According to r2SCAN+rVV10, NiAs-type nickel(II) telluride has an average volume per atom of 18.0 Å^3/atom. In experiments on NiTe (P63/mmc), the volume is 18.15 Å³/atom (diffraction). According to DFT (r2SCAN), TlICl4 in Fddd has an average volume per atom of 33.1 Å^3/atom.